r2SCAN+rVV10 gives BeCO3 (Cc, #9) a density ρ of 2.19 g/cm³ and a cohesive energy of the solid of 6.04 eV atom⁻¹.
r2SCAN+rVV10 predicts that Ag2CdO4C (Pmn21, #31) has a cell volume per atom of 14 Å3/atom.
r²SCAN gives CuCsBr2 (I-4m2, #119) a clamped-ion dielectric permittivity ε(∞) of 3.75.
r²SCAN predicts that PbNbS2 (P63/mmc) has a solar absorptance of a flat surface of 54 %, a LSPR quality factor −ε′/ε″ (λ = 633 nm) of 0.00 and a 633 nm reflectivity of 33 %.
r²SCAN gives ordered Cd0.5Zn0.5SiO3 (C2/c, #15) an electron density-of-states effective mass of 0.41 m_0, a lightest principal electron mass of 0.36 m_0, a m*e along the heaviest axis of 0.46 m_0, an energy of the next band above the CBM at the same k-point, relative to the CBM of 2.66 eV, a valence-band DOS effective mass of 4.74 m_0 and a hole effective mass in the lightest direction of 1.72 m_0.
r²SCAN gives ordered CaMg1.5Zn0.5 (P63/mmc, #194) a hyperbolic bandwidth of 0.00 eV, a chroma in the L*a*b* color space of 3, a CIE L* of 90, an a* of 0.00, a b* of 3 and a lowest principal plasma energy of 3.84 eV.
r2SCAN+rVV10 gives K2ZnO2 (Ibam) a calculated minimum direct energy gap of 2.69 eV.
r2SCAN+rVV10 predicts that cubic perovskite CaRbBr3 has a cell volume per atom of 36 Å3/atom.
r²SCAN predicts that 1T-Nb2CS2 (P-3m1, #164) has a magnetic moment per atom of 0.0 μ_B/atom.
GGA-PBEsol predicts that Li2ScIn (Fm-3m) has a cell volume per atom of 17 Å3/atom.
r²SCAN predicts that PaO5I (P212121, #19) (remark: without LO-TO splitting) has a highest optical phonon frequency at Γ of 808 1/cm.
GGA-PBEsol gives Pt2Na2B (P4/mbm, #127) (wavelength: 633, thickness: 10) a b* of -16, a chroma in the L*a*b* color space of 16, a solar absorptance of a flat surface of 59 %, a visible light transmittance of a film 10 nm thick of 54 %, a hyperbolic bandwidth of 0.38 eV and a reflectance difference between polarizations at 633 nm of 21 points.
strained cells' levels (r2SCAN, without spin-orbit coupling) predicts that Rb2PtS2 (Immm) (temperature: 300, bands: hse06, carriers: holes, doping: 19) has a hole deformation potential of 1.5 eV.
HSE predicts that AgC2N3 (Cmcm, #63) has a calculated minimum direct energy gap of 4.17 eV.
r²SCAN predicts that Zr2Pd2GaBi (I-42d) has a density ρ of 8.85 g/cm³, an energy above the convex hull of competing phases of -19 meV/atom and a cohesive energy of the solid of 4.83 eV atom⁻¹.
r²SCAN predicts that RbZr3C2O2 (R-3m) has a plasma energy ħω_p (r2SCAN) of 3.72 eV, a ρ(300 K) for 8 nm × 8 nm wire from r2SCAN of 28.4 micro-ohm cm, a phonon-limited resistivity at 77 K from the Ziman formula (r2SCAN) of 1.36 micro-ohm cm, a r2SCAN phonon-limited TCR at 300 K of 0.48 % per K, an electron transport lifetime τtr at 300 K (Drude model, r2SCAN) of 16.2 fs and a ratio of the largest to the smallest principal resistivity of 191.24.
optB86b-vdW gives 3R-InCuO2 a cell volume per atom of 14 Å3/atom. When InCuO2 (R-3m) is measured, the volume is 13.60 Å³/atom (diffraction).
r²SCAN gives BeCu (P213, #198) a density ρ of 6.16 g/cm³, an energy above the convex hull of competing phases of 82 meV/atom, a cohesive energy of the solid of 3.88 eV atom⁻¹ and a density of states at the Fermi energy of 0.30 per eV per atom.
r2SCAN+D4 predicts that ordered W0.5Mo0.5Se2 (Pmma, #51) has a density ρ of 7.88 g/cm³ and an energy above the convex hull of competing phases of -5 meV/atom.
r2SCAN+rVV10 with independent particles and r2SCAN+rVV10's gap, where absorption reaches 1 per μm predicts that Pd2SCl2 (I41/amd, #141) (remark: by direct transitions alone, 0.29 eV above the indirect gap) has a threshold energy hν for an absorption coefficient of 1 per micron of 1.36 eV.
r²SCAN predicts that Al2CdTe4 (P-3m1, #164) has a separation ΔE between the top valence band and the next lower band at the hole band edge of 0.58 eV, a closest approach in energy of the next band to the lowest conduction band in the vicinity of the CBM of 0.40 eV, a closest approach in energy of the top valence band to the next lower band around the VBM of 0.00 eV and an electron effective mass averaged in the layer plane from r2SCAN of 0.21 m_0.
a learned potential, quasi-harmonic to first order, on a structure that the potential relaxed and DFT didn't predicts that Al5Ni3Mo4B4 (Pmmm, #47) has a mean linear thermal expansivity at 300 K calculated with a machine-learned force field (MLFF) of 8.9 10⁻⁶/K, a mean linear thermal expansion coefficient from 300 to 1000 K predicted by a machine-learning potential of 10.1 10⁻⁶/K, a Grüneisen parameter γ at 300 K (MLIP) of 1.85, a thermal pressure coefficient αK_T at 300 K (MLIP) of 5.37 MPa/K, an αa(300 K) from a machine-learned interatomic potential of 8.5 10⁻⁶/K and a coefficient of thermal expansion in the b direction at 300 K calculated with a machine learning interatomic potential of 9.2 10⁻⁶/K.
r²SCAN gives NbTi2O2N3 (Cmcm, #63) a heat of formation of -2.1 eV atom⁻¹.
r2SCAN+rVV10 predicts that NbSb2 (C2/m) has a hyperbolic bandwidth of 0.00 eV, a chroma in the L*a*b* color space of 3, a CIE L* of 75, an a* of 1, a b* of -3 and a solar absorptance of a flat surface of 51 %.
r²SCAN gives ScTlO2 (R-3m, #166) a heat of formation of -2.6 eV atom⁻¹.
r2SCAN+rVV10 with independent particles and HSE06's gap, where absorption reaches 1 per μm predicts that Sr2Ca2SbBr5 (Immm) has a threshold energy hν for an absorption coefficient of 1 per micron of 2.12 eV.
r²SCAN predicts that KSn2 (Imma) has a density ρ of 4.67 g/cm³, a cohesive energy of the solid of 2.69 eV atom⁻¹ and a density of states at the Fermi energy of 0.437 per eV per atom.
r2SCAN+rVV10 predicts that PbAg2SrSe4 (I222, #23) has a heat of formation of -0.7 eV atom⁻¹.
r2SCAN, for the best-conducting or the mean polarisation gives ThCoGa (P-62m) a ħω_p of the lowest plasmon (most conductive polarisation or polarisation average) of 15.09 eV.
r²SCAN gives Pt4Y3 (R-3, #148) a heat of formation of -1.3 eV atom⁻¹.
r²SCAN gives WAg2S4 (I-42m, #121) an effective mass of electrons of 2.32 m_0.
r²SCAN gives LiAlC2N4 (C2/c, #15) a heat of formation of -0.6 eV atom⁻¹.